DFT results

rorisite (CaClF) by r²SCAN → cell volume per atom 17.1 Å³ per atom; vs measured: volume = 17.23 Å³/atom (diffraction)
Ca2(PF6)2ClF [P-1, triclinic] by HSE → cell volume per atom 14.2 Å³ per atom
(0 0 1) NdNiRuSb2 surface [P4/nmm, tetragonal] by PET-MAD → transition-state energy ETS for dissociative adsorption of CO (ML force field for both relaxation and energies) 0.84 eV, adsorption energy of intact CO from a machine-learned potential, with geometries optimized by the same potential -0.78 eV, MLIP energy of adjacent coadsorbed CO fragments (MLIP-relaxed structures) -0.23 eV
DyIrGe2 [Immm, orthorhombic] by r²SCAN (remark: 4f moments left out) → net spin moment 0.00 μB/atom
Li5TeI3 [P-3m1, trigonal] by r²SCAN+rVV10 → computed electronic band gap 3.06 eV
alpha-GaPO4 [P3121], ion: Cu, by: interstitial, directions: 1 by r²SCAN (on a learned potential's structures, which DFT didn't relax again where its forces were small, with any size correction from that potential's own relaxations) → activation energy for interstitial copper hopping 0.21 eV
Ba2Sb2O5 [P21/c, monoclinic] by HSE → computed electronic band gap 2.62 eV
CsLuO2 [P21/m] by r²SCAN+rVV10 → cell volume per atom 18.8 Å³ per atom